formula	symmetry	case	method	remark	atomic volume [Å³/atom]	experimental value
MgNi5Sn	P4/mmm	-	PET-OMat-S (machine-learned potential)	-	13.7	-
C₅N₄	R3c	-	r2SCAN+D4	-	13.9	-
VTiTaB₃	Imm2	-	rev-vdW-DF2	-	11.1	-
HfTiMoPd	P4mm	(001)-plane biaxial strain: +3.6%	PET-OMat-S (machine-learned potential)	-	17.8	-
carbon ditelluride	Pbcn	-	rVV10	-	33.7	-
C₆H₈N₂O₂	P2₁/c	P = 6 GPa	r2SCAN+D3(BJ)	-	6.9	C6H8N2O2 (P21/c) at ambient pressure: volume 8.64 Å³/atom (173 K, diffraction)
chalcopyrite cadmium germanium arsenide	-	-	PET-OMat-S (machine-learned potential)	-	26.4	-
Tl₃SbBr₆	Fm3̄m	-	PET-OMat-S (machine-learned potential)	-	41.4	-
MoPt₃	I4/mmm	-	SevenNet-0 (machine-learned potential)	-	15.6	-
ZrTi₂Pt₂NiGe₃	P1	P1 atomic arrangement with 50% mixed pairs	DFT-PBEsol	-	17.1	-
Al₇N₂P₂As₃	Cm	-	hybrid DFT (HSE06)	-	17.8	-
Al₃B₃N₅Sb	Cm	-	rev-vdW-DF2	-	14.9	-
MnIrNiAl	Pmmm	-	DFT (r2SCAN)	doubtful: it relaxed to a cell whose proportions differ from the given one's by over 8%	13.1	-
FeNi₂	P3̄m1	-	WC	-	10.7	-
SrLaFe₂O₅	P4/mmm	-	PET-OMat-S (machine-learned potential)	-	13.6	-
Zr₂PdMn₃Al₂	P3m1	(101̄0)-plane biaxial strain: +1.6%	DFT-PBEsol	-	16.3	-
C10H9BrClNO2	P21	at 2 GPa	r2SCAN+D3(BJ)	-	9.5	C10H9BrClNO2 (P21) at ambient pressure: volume 10.69 Å³/atom (110 K, diffraction)
TaSn₂S₂Se₄	Cm	-	HSE06+D3(BJ)	-	23.5	-
NiAl₅	P3̄m1	-	rev-vdW-DF2	-	15.1	-
HfZr₇C₄N	R3m	-	DFT (LDA)	-	15.1	-
Ca₂ZnSn	Fm3̄m	-	WC	-	25.5	-
W₂Pb₂S₅Se₃	P3m1	P = 0.5 GPa	rev-vdW-DF2	doubtful: this method may have relaxed the cell to another structure than the given one	21.3	-
Hf₅Si₂N₃	R3̄m	-	PET-OMat-S (machine-learned potential)	-	14.3	-
ScIn₂Ga₂N₅	R3m	-	PET-OMat-S (machine-learned potential)	-	14.1	-